Computed values

Formula  Symmetry  Case  Theory  Remark  Result  measured
Sc4As3S  Cmmm, #65  -  PBEsol  -  volume 19.1 Å³/atom  -
ZrGeO4  Cmmm, #65  biaxial ε∥ = +0.75%, (001) plane  rigid-ion Morse (force field)  -  volume 11.2 Å³/atom  unstrained ZrGeO4 (I41/a): volume 10.41 Å³/atom (diffraction)
InB3As2Sb2  R3m, #160  -  PBEsol  -  volume 18.9 Å³/atom  -
Pd2LaEuSb2  P-3m1, #164  -  HSE06  -  lowest optical phonon at the zone centre (negative if imaginary) 46.64 cm⁻¹  -
GaCuNiLa  R3m, #160  under uniaxial strain of +3% in the [1-100] direction  PBEsol  without LO-TO splitting  highest zone-center phonon 234 cm-1  -
Al3W8B  P422, #89  -  MS1  -  formation energy 0.16 eV/atom  -
GaN  P42/mnm, #136  -  r2SCAN  -  volume 12.0 Å³/atom  GaN (P63mc): volume 11.52 Å³/atom (diffraction)
WV2TiN4  P3m1, #156  -  PBEsol  doubtful  resistivity at 300 K 41.6 μΩ cm  -
Pb2In2KCs  P4mm, #99  shear strain of +2.25% between the [100] and [001] directions  HSE06  without LO-TO splitting  highest zone-center phonon 126 cm-1  -
BeIn2SiN4  I-42m  -  PBEsol  -  elastic constant C13 135.4 GPa; elastic constant C33 265.7 GPa; elastic constant C44 109.6 GPa; Poisson's ratio (Hill average) 0.286; longitudinal speed of sound in a polycrystal 6.987 km/s; transverse speed of sound in a polycrystal 3.827 km/s  -
Al5C3N  P63mc, #186  biaxially strained by +3% in the (10-10) plane, cell otherwise fixed  PET-MAD-S 1.6 (machine-learned potential)  -  energy relative to the unstrained cell 23.67 meV/atom; mean in-plane stress, positive in tension 10.54 GPa  -
NbScPb2O6  Fm-3m, #225  in the Pb2AlNbO6 lattice  r2SCAN  -  lowest optical phonon at the zone centre (negative if imaginary) -189.4 cm⁻¹; mean electronic relative permittivity 6.423; long-wavelength refractive index (mean over directions) 2.534; birefringence (extraordinary less ordinary index) 0.000  -
Mo3Rh  P63/mmc  -  PBEsol  -  density of states within about 0.2 eV of the Fermi level 1.236 states/eV per atom  -
Cd2Mg2SeS3  Pmm2, #25  -  r2SCAN0  -  calculated band gap 2.76 eV  -
Al3W3NbTa2Ti3  Cmm2, #35  -  PET-OMAD-S (machine-learned potential)  -  volume 16.2 Å³/atom  -
CdCaK2Sb2  P-4m2, #115  under uniaxial strain of -1.2% in the [100] direction  AM05  -  energy relative to the unstrained cell 0.678 meV/atom; uniaxial stress, positive in tension -0.502 GPa  -
Al2CuAgO4  P-6m2, #187  biaxial ε∥ = -2.4%, (0001) plane  LDA+U  -  static dielectric constant 9.8  -
Ga3Ti2N5  Imm2, #44  in the Sc2Ga3N5 lattice  PET-MAD-S 1.6 (machine-learned potential)  -  lowest optical phonon at the zone centre (negative if imaginary) 130.9 cm⁻¹  -
hexagonal delafossite CuScO2  -  under uniaxial strain of -3% in the [1-100] direction  r2SCAN  -  lattice constant a 3.150 Å; lattice constant c 11.42 Å; density 4.666 g/cm³; mean distance to the nearest neighbour 1.890 Å; shortest distance from O to its first shell of neighbours 1.823 Å; longest distance from O to its first shell of neighbours 1.823 Å  unstrained CuScO2 (P63/mmc): a = 3.216, c = 11.408 Å (50 K, diffraction)
LaPd2  Fd-3m  -  r2SCAN  without LO-TO splitting  highest zone-center phonon 225 cm-1  -
Al2BeTe3Se  P1, #1  under uniaxial strain of +3% in the [100] direction  r2SCAN  -  calculated band gap 2.12 eV  -
Ga3CuSb2Se2  P-4m2, #115  in the CuGa3As2Se2 lattice  r2SCAN+D4  -  calculated smallest direct gap 0.208 eV  -
GaAgSeTe  Cc, #9  -  optB88-vdW  doubtful: the gap is so narrow that the bands may be crossed or inverted  calculated smallest direct gap 0.097 eV  -
La2Rb2SSe3  P3m1, #156  -  r2SCAN  -  density 4.457 g/cm³; mean distance to the nearest neighbour 3.116 Å; lattice constant a 4.417 Å; lattice constant c 15.82 Å; mean distance from the Rb site to its 6 nearest neighbours 3.474 Å  -